How well do first-principles methods describe Ag9GaSe6 (P213)?

Volume
- calculated, r²SCAN+rVV10: 21.36 Å³/atom
- calculated, r²SCAN: 21.87 Å³/atom
- lab: 21.52 Å³/atom (diffraction)